1. barium indium niobate (Ba$_{2}$InNbO$_{6}$) [Amm2]: AM05 hole effective mass (harmonic mean over directions) 0.695 m_e
2. InN$_{3}$Sc$_{2}$ [Immm], -1% uniaxial strain along [010]: LDA conduction-band effective mass 0.40 m_e
3. γ-indium monoselenide: r2SCAN+rVV10 min. optical phonon freq. at Γ (imag. as negative) 40.42 cm-1
4. Pt$_{4}$SrZr [F$\bar{4}$3m], +1.5% biaxial strain in the (110) plane, other dimensions held: PBEsol mean distance to the closest neighbouring atom 2.822 Å, shortest Pt nearest-neighbour distance 2.681 Å, maximum distance from Pt to its first-shell neighbors 2.728 Å
5. W6RhPt [P4/mmm], +2% biaxial strain in the (001) plane: PBEsol average volume per atom 15.5 A^3/atom
6. SnO, sheet: PBE+D3(BJ) VBM depth below vacuum 5.44 eV
7. C$_{2}$GeSi [R3m], on the lattice of SnSiC2: SevenNet-0 (machine-learned potential) (remark: without LO-TO splitting) top zone-centre optical mode 670 cm-1
8. In$_2$GaAlSe$_6$ [P$\bar{6}$m2]: MACE-MPA-0 (machine-learned potential) Hill shear modulus 13.58 GPa, polycrystalline Young's modulus (Hill) 37.76 GPa, elastic constant C$_{11}$ 77.79 GPa, elastic constant C$_{12}$ 68.37 GPa, elastic constant C$_{13}$ 32.43 GPa, elastic constant C$_{33}$ 97.70 GPa
9. Hg$_{3}$S$_{4}$Sn [P4/mmm]: LDA (remark: doubtful: it includes the strain energy of another functional's geometry) formation energy from the elements -0.28 eV per atom
10. Cd2HgSe3 [P3m1]: PET-OMAD-S (machine-learned potential) Hill shear modulus 14.14 GPa, polycrystalline Young's modulus (Hill) 38.83 GPa, elastic constant C$_{11}$ 75.15 GPa, elastic constant C$_{12}$ 41.52 GPa, elastic constant C$_{13}$ 36.51 GPa, elastic constant C$_{33}$ 78.21 GPa
11. NbTi<sub>2</sub>Si<sub>2</sub>Ge [P2/m, no. 10], biaxially strained by +4.5% in the (001) plane, cell otherwise fixed: r²SCAN mean density of states in a window of roughly ±0.2 eV centred on E$_{F}$ 0.475 states/eV per atom, energy difference ΔE with respect to the unstrained lattice 57.60 meV atom⁻¹, mean biaxial stress (tension positive) 12.21 GPa
12. Pb2HfSnO6 [P4/mmm]: HSE06@PBE calculated min. direct gap 3.628 eV
13. Ba$_{2}$O$_{9}$Sn$_{3}$Sr [P$\bar{3}$m1]: SevenNet-l3i5 (machine-learned potential) Hill shear modulus 88.52 GPa, polycrystalline Young's modulus (Hill) 219.4 GPa, elastic constant C$_{11}$ 258.4 GPa, elastic constant C$_{12}$ 80.38 GPa, elastic constant C$_{13}$ 82.05 GPa, elastic constant C$_{33}$ 255.4 GPa
14. MoN$_{4}$TiZr$_{2}$ [I$\bar{4}$m2], +2% biaxial strain in the (001) plane: r²SCAN average volume per atom 11.3 A^3/atom
15. Ag$_{2}$CdSe$_{4}$Si [Aem2]: HSE06@PBE calculated band gap 1.37 eV
16. titania (TiO$_{2}$) [P4$_{2}$/nmc]: PBE+U average volume per atom 10.3 A^3/atom; vs experiment: TiO2 (P42/mnm): volume = 10.41 Å³/atom (diffraction)
17. delta-hafnium mononitride, at 8 GPa: MS2 average volume per atom 11.1 A^3/atom; vs experiment: HfN (Fm-3m) at ambient pressure: volume = 11.53 Å³/atom (diffraction)
18. N$_{4}$NbZr$_{3}$ [Cmmm]: r²SCAN mean density of states in a window of roughly ±0.2 eV centred on E$_{F}$ 0.366 states/eV per atom
19. anhydrite (CaSO4) [Cmcm], +1% biaxial strain in the (100) plane: PBEsol cell length a 6.969 Å, length of lattice vector b 6.245 Å, length of lattice vector c 7.073 Å, calculated density 2.937 g/cm3, mean distance to the closest neighbouring atom 1.633 Å, shortest Ca nearest-neighbour distance 2.368 Å; vs experiment: CaSO4 (Cmcm): a = 6.996, b = 6.238, c = 6.991 Å (diffraction, on the paper's own axes); unstrained CaSO4 (Cmcm): density = 2.96 g/cm³ (anhydrous)
20. Al$_{2}$O$_{6}$PbSn [I$\bar{4}$2m]: r²SCAN calculated density 7.491 g/cm3, mean distance to the closest neighbouring atom 1.996 Å, cell length a 5.323 Å, length of lattice vector c 7.447 Å, average distance from the Pb site to its 20 nearest neighbors 2.914 Å
21. CdPbSSe [P3m1]: PBE+D3(BJ) formation energy from the elements -0.41 eV per atom
22. cubic GaMn$_{3}$ [Fm$\bar{3}$m], +0.5% biaxial strain in the (001) plane: PBE (remark: not the ground state) calculated density 8.176 g/cm3, mean distance to the closest neighbouring atom 2.492 Å, shortest Mn nearest-neighbour distance 2.492 Å, maximum distance from Mn to its first-shell neighbors 2.492 Å, perpendicular strain ε$_{⊥}$ along the (001) normal -0.863 %; vs experiment: unstrained GaMn3 (tetragonal, I4/mmm): density = 7184 kg/m³, or 7.184 g/cm³ (300 K, from X-ray cell)
23. Ba2RuMnBi4 [I-4m2], +0.5% biaxial strain in the (001) plane: PBE (remark: doubtful) average volume per atom 31.3 A^3/atom
24. SrSe [Fm-3m]: PBE+D3(BJ) conduction-band effective mass 0.37 m_e
25. CoPtNi2Si4 [P21/m]: SevenNet-0 (machine-learned potential) average volume per atom 12.8 A^3/atom
26. InScSe$_{3}$ [P6$_{3}$/mmc]: SevenNet-0 (machine-learned potential) min. optical phonon freq. at Γ (imag. as negative) 31.15 cm-1
27. ZrTi3Se8 [P-4m2], +2% biaxial strain in the (100) plane: MACE-MPA-0 (machine-learned potential) energy difference ΔE with respect to the unstrained lattice 2.821 meV atom⁻¹, mean biaxial stress (tension positive) 0.884 GPa
28. chalcopyrite zinc tin phosphide: PBEsol min. optical phonon freq. at Γ (imag. as negative) 78.80 cm-1
29. TiWCN [R3m]: PET-MAD-S 1.6 (machine-learned potential) (remark: without LO-TO splitting) top zone-centre optical mode 663 cm-1
30. Ge$_{5}$Si$_{7}$ [Cm]: GFN1-xTB (tight binding) speed of sound (shear waves, polycrystal) 3.481 km/s, Debye temperature from elastic constants 406.3 K
31. SrCaPCl [Pmmm], on the lattice of SrCaPBr: HSE06 calculated min. direct gap 0.865 eV
32. AsGa$_{6}$Sb$_{5}$ [Cm]: PBEsol average volume per atom 27.5 A^3/atom